Simulation summary

compound	symmetry	system	observed	method	remark	result
trigonal Fe2Ni	No. 164	(10-10) biaxial strain, ε = -0.75%	-	PET-OMat-S (machine-learned potential)	-	cell volume per atom 11.3 Å³/atom
cubic LiAg2Bi	No. 225	fixed LiAg2Sb cell	-	PBE	doubtful	density of electronic states g(E) within roughly 0.2 eV on either side of the Fermi level 0.158 states/eV per atom
Ni3Sn2Bi2	C2/m	+3% biaxial strain in the (001) plane	-	PBEsol	-	density of electronic states g(E) within roughly 0.2 eV on either side of the Fermi level 0.492 states/eV per atom; ΔE vs. the undeformed cell 13.55 meV/atom; average in-plane stress (σxx + σyy)/2 (tensile > 0) 3.775 GPa
CuInSn2O6	Pmm2	-	-	LDA	-	net spin moment 0.00 μ_B/atom
rhombohedral CsNbF6	No. 148	ε_[0001] = -1.5%, uniaxial	unstrained CsNbF6 (R-3): volume 18.22 Å³/atom (diffraction)	optB88-vdW	-	cell volume per atom 17.3 Å³/atom
cubic PbHfO3	No. 221	5 GPa	PbHfO3 (orthorhombic perovskite, Pbam) at ambient pressure: bulk modulus 142 GPa	SevenNet-l3i5 (machine-learned potential)	-	bulk modulus B0 187 GPa
W2MoO9	Cmmm	-4.5% biaxial strain in the (010) plane	-	PBEsol	-	length of lattice vector a 7.074 angstrom; b 12.99 angstrom; lattice constant c 3.631 angstrom; crystallographic density Dx 6.046 g/cc; nearest-neighbor distance averaged over all atoms 1.849 angstrom; shortest O–neighbor distance in the first coordination shell 1.816 angstrom
monoclinic In3GaAlN5	No. 8	-	-	PBE	-	electron effective mass m* 0.06 m0
cubic Sc4CN3	No. 221	-	-	PET-MAD-S 1.6 (machine-learned potential)	-	lowest optical-branch frequency at the BZ center (negative for an imaginary mode) 245.9 cm^-1
L12 MgAg3	-	-	-	LDA	-	density of electronic states g(E) within roughly 0.2 eV on either side of the Fermi level 0.277 states/eV per atom; average vF 11.98 10⁵ m/s
ordered AlTe0.5Se0.5	-	atomically thin sheet, ε_biax = +2% in plane	-	LAK	-	ΔE vs. the undeformed cell 7.469 meV/atom; average in-plane stress (tensile positive) 1.700 N/m
cubic SrTiO3	No. 221	(001) biaxial strain, ε = -0.8%	unstrained SrTiO3 (cubic perovskite, Pm-3m): smallest direct gap 3.75 eV (Γ-Γ)	PBE0	-	calculated minimum vertical band gap 4.424 eV
alpha-Ge3N4	-	16 GPa	-	r²SCAN+D3(BJ)	-	cell volume per atom 11.4 Å³/atom
orthorhombic AuBiNb2O6	No. 25	(100) biaxial strain, ε = -1.5%	-	PBEsol	-	ΔE vs. the undeformed cell 2.833 meV/atom; average in-plane stress (σxx + σyy)/2 (tensile > 0) -2.040 GPa
hexagonal LaPd5	No. 191	-	volume 17.97 Å³/atom (diffraction)	CHGNet 0.3.0 (machine-learned potential)	-	cell volume per atom 19.0 Å³/atom
rhombohedral Hf2Sn3O10	No. 166	-	-	SevenNet-l3i5 (machine-learned potential)	-	lowest optical-branch frequency at the BZ center (negative for an imaginary mode) 69.84 cm^-1
orthorhombic K2AgNbS4	No. 70	-	-	r2SCAN	-	reciprocal of the direction-averaged inverse hole effective mass 1.447 m0
hexagonal Ta5N6	No. 193	(0001) biaxial strain, ε = -1%	unstrained Ta5N6 (P63/mcm): a = 5.176, c = 10.353 Å (diffraction)	PBEsol	-	length of lattice vector a 5.120 angstrom; lattice constant c 10.42 angstrom; crystallographic density Dx 13.88 g/cc; nearest-neighbor distance averaged over all atoms 2.131 angstrom; shortest N–neighbor distance in the first coordination shell 2.121 angstrom; longest N bond length in the first coordination shell 2.181 angstrom
TiSi2O6	C222	+2% biaxial strain in the (001) plane, other dimensions held	-	r2SCAN	-	calculated Eg 4.30 eV
rhombohedral GaAl6As5Sb2	No. 160	(0001) biaxial strain, ε = +1.6%	-	PBEsol	-	length of lattice vector a 4.180 angstrom; lattice constant c 70.02 angstrom; crystallographic density Dx 3.996 g/cc; nearest-neighbor distance averaged over all atoms 2.494 angstrom; shortest Al–neighbor distance in the first coordination shell 2.462 angstrom; longest Al bond length in the first coordination shell 2.659 angstrom
rhombohedral MgCdSn2O6	No. 146	-	-	PBEsol	-	low-frequency dielectric constant 11.6
orthorhombic Pt3Cd3SnSb	No. 25	fixed Pt3Zn3SnSb cell	-	PBEsol	-	density of electronic states g(E) within roughly 0.2 eV on either side of the Fermi level 0.283 states/eV per atom
BiSbS3	Immm	-	-	PBEsol	-	cell volume per atom 23.7 Å³/atom
YIn4N5	C2/m	on the lattice of YSc4N5	-	PBEsol	-	lowest optical-branch frequency at the BZ center (negative for an imaginary mode) 124.0 cm^-1